DFT results

Cs2HfO3 (Cmcm) was studied in r2SCAN+D3(BJ), where its static dielectric constant equals 12.
Within DFT-PBEsol, B3Ba2N6NaSr2 (No. 69) is found to have a static dielectric constant of 16.
Within DFT-PBEsol, cesium hydride (No. 221) is found to have a static dielectric constant of 14.
Within DFT-PBEsol, ordered Cs0.75Rb0.25Cl (No. 229) is found to have a static dielectric constant of 9.
BiCN2F (Cmcm) was studied in DFT-PBEsol, where its static dielectric constant equals 121.
Within DFT-PBEsol, LiNbSe3 (lithium niobium selenide) (No. 148) (remark: doubtful) is found to have a static dielectric constant of 114.
Within DFT-PBEsol, scandium oxide (No. 148) is found to have a static dielectric constant of 19. Measurements on Sc2O3 (Ia-3) find a static permittivity of 14.
Li6WO6 (lithium tungsten oxide) (No. 148) (lattice fixed to that of Li6UO6) was studied in DFT (r2SCAN), where its static dielectric constant equals 12.
Within DFT-PBEsol, vacancy-ordered double perovskite Cs2PtCl6 (Fm-3m) is found to have a static dielectric constant of 6.
lithium gallium nitride (No. 206) (-3% (110) biaxial strain) was studied in DFT-PBEsol, where its static dielectric constant equals 11.
Within DFT-PBEsol, BGeLiO4 (No. 82) (+1% (110) biaxial strain, out-of-plane dimension fixed) is found to have a static dielectric constant of 7. Experimentally, unstrained BGeLiO4 (I-4) has a static permittivity of 6.28 (polycrystal, 97% dense, Hakki-Coleman microwave resonator).
MgZn2O3 (magnesium zinc oxide) (No. 119) (+1% (110) biaxial strain) was studied in DFT-PBEsol, where its static dielectric constant equals 8.
Within DFT-PBEsol, AlGa2N3 (aluminum gallium nitride) (No. 36) is found to have a static dielectric constant of 10.
MgPbSSe (No. 160) (under uniaxial strain of +2.4% in the [0001] direction) was studied in DFT-PBEsol (remark: doubtful), where its static dielectric constant equals 42.
Within DFT-PBEsol, Ag2AlGaO4 (silver aluminum gallium oxide) (No. 10) (remark: doubtful) is found to have a static dielectric constant of 11.
Within DFT-PBEsol, IO6PbSc (No. 149) is found to have a static dielectric constant of 18.
Within DFT-PBEsol, Ga4AlP2As3 (Imm2) (remark: doubtful) is found to have a static dielectric constant of 14.
Within DFT-PBEsol, CsAuTe (cesium gold telluride) (No. 63) is found to have a static dielectric constant of 9.
Within DFT-PBEsol, ordered Mg0.5Zn0.5O (No. 122) (+0.75% (001) biaxial strain) is found to have a static dielectric constant of 7.
Within DFT-PBEsol, Al2BInN4 (No. 156) (remark: doubtful) is found to have a static dielectric constant of 24.
Within DFT-PBEsol, IKO3 (No. 11) is found to have a static dielectric constant of 7. As measured, IKO3 (P21/m) has a static permittivity of 16.9 (monoclinic, at 2 MHz).
potassium hexabromoplatinate(IV) (No. 128) was studied in DFT-PBEsol, where its static dielectric constant equals 9.
Within DFT (LDA), GaAsO3 (R3m) is found to have a static dielectric constant of 10.
Al8As3PSb4 (No. 5) was studied in DFT-PBEsol (remark: doubtful), where its static dielectric constant equals 13.